Simulation summary

Cd₉ZnHg₂S₁₂ in Cm, monoclinic was studied in Stillinger-Weber (force field), where its G_VRH equals 37.42 GPa, its VRH Young's modulus equals 93.80 GPa, its frequency of the highest optical mode at Γ in the computed cell equals 412.6 cm^-1, its mixing enthalpy with respect to Cm Cd₃ZnS₄ and Cm Cd₃HgS₄ equals -0.877 meV atom⁻¹, its Poisson's ratio (Voigt–Reuss–Hill average) equals 0.253 and its polycrystalline longitudinal elastic wave velocity vl equals 4.634 km s⁻¹. Within SevenNet-l3i5+D3(BJ) (machine-learned potential), SnSb₂Se₂Te₂ in R3m, rhombohedral is found to have a G_VRH of 16.84 GPa, a VRH Young's modulus of 44.73 GPa, an elastic stiffness c11 of 71.28 GPa, an elastic stiffness c12 of 31.45 GPa, an elastic stiffness c13 of 34.81 GPa and an elastic stiffness c33 of 50.29 GPa. ZrAs2S6 in P42/m was studied in PBE, where its G_VRH equals 6.73 GPa, its VRH Young's modulus equals 17.32 GPa, its elastic stiffness c11 equals 22.53 GPa, its elastic stiffness c12 equals 0.59 GPa, its elastic stiffness c13 equals 7.19 GPa and its elastic stiffness c33 equals 67.48 GPa. MoCrB₄ in R-3m, rhombohedral was studied in SevenNet-l3i5 (machine-learned potential), where its G_VRH equals 139.6 GPa, its VRH Young's modulus equals 359.8 GPa, its elastic stiffness c11 equals 457.0 GPa, its elastic stiffness c12 equals 184.8 GPa, its elastic stiffness c13 equals 190.4 GPa and its elastic stiffness c33 equals 515.0 GPa. Fe₂Co₃Ni₃ in P-4m2, tetragonal was studied in PET-OMat-S (machine-learned potential), where its G_VRH equals 87.05 GPa, its VRH Young's modulus equals 224.0 GPa, its elastic stiffness c11 equals 235.6 GPa, its elastic stiffness c12 equals 135.6 GPa, its elastic stiffness c13 equals 149.3 GPa and its elastic stiffness c33 equals 237.7 GPa. WMoS2Te2 in Cm was studied in PET-MAD-S 1.6+D3(BJ) (machine-learned potential), where its G_VRH equals 37.98 GPa, its VRH Young's modulus equals 91.47 GPa and its Poisson's ratio (Voigt–Reuss–Hill average) equals 0.204. Zn3CdO4 in Pm-3m was studied in optB88-vdW, where its G_VRH equals 67.20 GPa, its VRH Young's modulus equals 177.9 GPa, its frequency of the highest optical mode at Γ in the computed cell equals 546.4 cm^-1, its Poisson's ratio (Voigt–Reuss–Hill average) equals 0.324, its polycrystalline longitudinal elastic wave velocity vl equals 6.054 km s⁻¹ and its polycrystalline shear wave velocity equals 3.089 km s⁻¹. Within PET-MAD-S 1.6 (machine-learned potential), ordered Si₀.₇₅Ge₀.₂₅ in P-4m2, tetragonal is found to have a G_VRH of 52.24 GPa, a VRH Young's modulus of 129.5 GPa, a mixing enthalpy (reference states: Si and Ge, both in space group Fd-3m) of 2.159 meV atom⁻¹, a Poisson's ratio (Voigt–Reuss–Hill average) of 0.240, a polycrystalline longitudinal elastic wave velocity vl of 6.975 km s⁻¹ and a polycrystalline shear wave velocity of 4.081 km s⁻¹. Within PET-OMAD-S (machine-learned potential), ordered PtGe₀.₅Si₀.₅ in Pmma, orthorhombic is found to have a G_VRH of 56.34 GPa and a VRH Young's modulus of 152.9 GPa. Within rigid-ion Morse (force field), ZrTiGe₂O₈ in Immm, orthorhombic is found to have a G_VRH of 135.0 GPa, a VRH Young's modulus of 345.8 GPa and a mixing enthalpy with respect to Cmmm TiGeO₄ and Cmmm ZrGeO₄ of 13.37 meV atom⁻¹. Within PBEsol, Ti₂CoCuSb₂ in R3m, rhombohedral is found to have a G_VRH of 56.50 GPa, a VRH Young's modulus of 148.3 GPa, an elastic stiffness c11 of 204.2 GPa, an elastic stiffness c12 of 97.06 GPa, an elastic stiffness c13 of 92.89 GPa and an elastic stiffness c33 of 209.3 GPa. ordered Cd₀.₈Hg₀.₂S in R3m, rhombohedral was studied in Stillinger-Weber (force field), where its G_VRH equals 37.59 GPa, its VRH Young's modulus equals 93.94 GPa, its elastic stiffness c11 equals 115.8 GPa, its elastic stiffness c12 equals 37.18 GPa, its elastic stiffness c13 equals 34.14 GPa and its elastic stiffness c33 equals 120.0 GPa. cubic perovskite barium zirconate was studied in LDA, where its G_VRH equals 105.6 GPa, its VRH Young's modulus equals 263.7 GPa, its elastic stiffness c11 equals 347.4 GPa, its elastic stiffness c12 equals 89.14 GPa, its elastic stiffness c44 equals 92.24 GPa and its Poisson's ratio (Voigt–Reuss–Hill average) equals 0.249. In experiments on it, the shear modulus is 103 GPa, the Young's modulus is 240.5 GPa (polycrystal, 96% dense, 298 K) and the Poisson's ratio is 0.237 (polycrystal, 96% dense, 298 K). Mg₃ZnSe₂S₂ in P4/mmm, tetragonal was studied in PBEsol, where its G_VRH equals 48.44 GPa and its VRH Young's modulus equals 119.8 GPa. Within WC, palladium is found to have a G_VRH of 50.26 GPa, a VRH Young's modulus of 139.4 GPa, an elastic stiffness c11 of 241.3 GPa, an elastic stiffness c12 of 188.6 GPa, an elastic stiffness c44 of 77.31 GPa and a Poisson's ratio (Voigt–Reuss–Hill average) of 0.387. In the lab, it shows a shear modulus of 50 GPa (fcc, 293 K), a Young's modulus of 123 GPa (polycrystal, conventional grain size), a C11 of 227.1 GPa (single crystal, 300 K), a C12 of 177.1 GPa (single crystal, 293 K, ultrasonic), a C44 of 70.8 GPa (fcc, single crystal) and a Poisson's ratio of 0.385 (fcc). ordered AlAs₀.₂₅P₀.₇₅ in P-43m, cubic was studied in PET-OMAD-S+D3(BJ) (machine-learned potential), where its G_VRH equals 40.17 GPa, its VRH Young's modulus equals 103.8 GPa, its frequency of the highest optical mode at Γ in the computed cell equals 434.4 cm^-1, its mixing enthalpy with respect to F-43m AlAs and F-43m AlP equals 3.479 meV atom⁻¹, its Poisson's ratio (Voigt–Reuss–Hill average) equals 0.292 and its Vickers hardness predicted by an empirical model equals 6.066 GPa. Within PET-OMat-S (machine-learned potential), Mn₂Fe₃ in Fmmm, orthorhombic is found to have a G_VRH of 75.52 GPa, a VRH Young's modulus of 199.1 GPa, a Poisson's ratio (Voigt–Reuss–Hill average) of 0.318, a polycrystalline longitudinal elastic wave velocity vl of 5.867 km s⁻¹, a polycrystalline shear wave velocity of 3.030 km s⁻¹ and a Debye characteristic temperature from elastic data of 451.4 K. zinc-blende Si₀.₅Ge₀.₅ was studied in GFN1-xTB (tight binding), where its G_VRH equals 38.85 GPa, its VRH Young's modulus equals 99.63 GPa, its elastic stiffness c11 equals 114.0 GPa, its elastic stiffness c12 equals 57.39 GPa, its elastic stiffness c44 equals 48.02 GPa and its Poisson's ratio (Voigt–Reuss–Hill average) equals 0.282. Within PET-OMat-S (machine-learned potential), RhAuPb₄ in I422, tetragonal is found to have a G_VRH of 15.54 GPa, a VRH Young's modulus of 43.00 GPa, an elastic stiffness c11 of 81.53 GPa, an elastic stiffness c12 of 55.16 GPa, an elastic stiffness c13 of 46.92 GPa and an elastic stiffness c33 of 91.08 GPa. indium phosphide was studied in PBEsol, where its G_VRH equals 32.44 GPa, its VRH Young's modulus equals 83.97 GPa, its elastic stiffness c11 equals 95.99 GPa, its elastic stiffness c12 equals 54.02 GPa, its elastic stiffness c44 equals 43.44 GPa and its Poisson's ratio (Voigt–Reuss–Hill average) equals 0.294. In experiments on it, the shear modulus is 34.3 GPa (isotropic average of measured elastic constants), the Young's modulus is 86 GPa, the C11 is 102.2 GPa (zinc-blende, single crystal, 298 K, average of three measurements, ultrasound velocity), the C12 is 56.1 GPa (zincblende, 300 K), the C44 is 45.6 GPa (zincblende, 300 K) and the Poisson's ratio is 0.369 (zincblende, single crystal, 300 K, stress and transverse strain within {111} plane, from measured elastic constants, ultrasonic wave velocities). Within PET-OMat-S (machine-learned potential), Ru₂Rh₄CoPtAl₈ in I4mm, tetragonal is found to have a G_VRH of 99.43 GPa, a VRH Young's modulus of 253.5 GPa, a frequency of the highest optical mode at Γ in the computed cell of 389.2 cm^-1, a mixing enthalpy with respect to P4mm RuRh₂CoAl₄ and P4mm RuRh₂PtAl₄ of -1.177 meV atom⁻¹, a Poisson's ratio (Voigt–Reuss–Hill average) of 0.275 and a polycrystalline longitudinal elastic wave velocity vl of 6.185 km s⁻¹. In3GaPSbAs2 in Pm was studied in PET-OMAD-S (machine-learned potential), where its G_VRH equals 25.18 GPa, its VRH Young's modulus equals 65.36 GPa, its frequency of the highest optical mode at Γ in the computed cell equals 309.0 cm^-1, its mixing enthalpy with respect to Pmm2 In₃GaPAs₃ and Pmm2 In₃GaPSb₃ equals 11.24 meV atom⁻¹, its Poisson's ratio (Voigt–Reuss–Hill average) equals 0.298 and its Vickers hardness predicted by an empirical model equals 3.802 GPa. ordered ZnS₀.₇₅Te₀.₂₅ in Amm2, orthorhombic was studied in PBEsol, where its G_VRH equals 30.45 GPa, its VRH Young's modulus equals 79.56 GPa, its Poisson's ratio (Voigt–Reuss–Hill average) equals 0.306, its polycrystalline longitudinal elastic wave velocity vl equals 4.803 km s⁻¹, its polycrystalline shear wave velocity equals 2.538 km s⁻¹ and its Debye characteristic temperature from elastic data equals 304.7 K. Within PBE, Sn₇Ge₃Si₂ in P3m1, trigonal (remark: doubtful) is found to have a G_VRH of 18.63 GPa, a VRH Young's modulus of 49.09 GPa, an elastic stiffness c11 of 68.31 GPa, an elastic stiffness c12 of 44.18 GPa, an elastic stiffness c13 of 21.11 GPa and an elastic stiffness c33 of 94.24 GPa. Within MACE-MPA-0+D3(BJ) (machine-learned potential), LiCaHSiO₄ in P2₁, monoclinic is found to have a G_VRH of 51.84 GPa, a VRH Young's modulus of 128.5 GPa, a frequency of the highest optical mode at Γ in the computed cell of 2093 cm^-1, a Poisson's ratio (Voigt–Reuss–Hill average) of 0.239, a polycrystalline longitudinal elastic wave velocity vl of 7.499 km s⁻¹ and a polycrystalline shear wave velocity of 4.390 km s⁻¹. Within SevenNet-0 (machine-learned potential), Ge₂SiN₄ in Cc, monoclinic is found to have a G_VRH of 105.3 GPa and a VRH Young's modulus of 269.6 GPa. rock-salt aluminum arsenide in Fm-3m, cubic was studied in PET-MAD-S 1.6 (machine-learned potential), where its G_VRH equals 50.37 GPa, its VRH Young's modulus equals 126.7 GPa, its elastic stiffness c11 equals 172.8 GPa, its elastic stiffness c12 equals 44.08 GPa and its elastic stiffness c44 equals 42.72 GPa. Measurements on AlAs (F-43m) find a shear modulus of 42.4 GPa and a Young's modulus of 116 GPa. Ba₃SrBiSb in Imm2, orthorhombic was studied in SevenNet-0 (machine-learned potential), where its G_VRH equals 9.28 GPa, its VRH Young's modulus equals 24.39 GPa, its frequency of the highest optical mode at Γ in the computed cell equals 87.00 cm^-1 and its mixing enthalpy with respect to I4mm Ba₄BiSb and I4mm Sr₄BiSb equals -17.23 meV atom⁻¹. ordered CsI₀.₇₅Br₀.₂₅ in Pm-3m, cubic was studied in PBEsol, where its G_VRH equals 4.68 GPa, its VRH Young's modulus equals 12.22 GPa, its mixing enthalpy with respect to Fm-3m CsI and Fm-3m CsBr equals 10.31 meV atom⁻¹, its Poisson's ratio (Voigt–Reuss–Hill average) equals 0.306, its polycrystalline longitudinal elastic wave velocity vl equals 2.092 km s⁻¹ and its polycrystalline shear wave velocity equals 1.106 km s⁻¹. Within PET-OMAD-S+D3(BJ) (machine-learned potential), MoSeTe in P6₃mc, hexagonal is found to have a G_VRH of 48.65 GPa, a VRH Young's modulus of 122.0 GPa, an elastic stiffness c11 of 176.0 GPa, an elastic stiffness c12 of 47.57 GPa, an elastic stiffness c13 of 40.80 GPa and an elastic stiffness c33 of 138.6 GPa. Within rigid-ion Morse (force field), SnGe₂O₆ in C2, monoclinic is found to have a G_VRH of 13.57 GPa, a VRH Young's modulus of 27.81 GPa, a frequency of the highest optical mode at Γ in the computed cell of 1009 cm^-1, a Poisson's ratio (Voigt–Reuss–Hill average) of 0.025, a polycrystalline longitudinal elastic wave velocity vl of 2.757 km s⁻¹ and a polycrystalline shear wave velocity of 1.925 km s⁻¹. PbGeO₄ in Pmn2₁, orthorhombic was studied in MACE-MPA-0 (machine-learned potential), where its G_VRH equals 70.24 GPa, its VRH Young's modulus equals 181.7 GPa, its frequency of the highest optical mode at Γ in the computed cell equals 678.0 cm^-1, its Poisson's ratio (Voigt–Reuss–Hill average) equals 0.293, its polycrystalline longitudinal elastic wave velocity vl equals 5.541 km s⁻¹ and its polycrystalline shear wave velocity equals 2.997 km s⁻¹.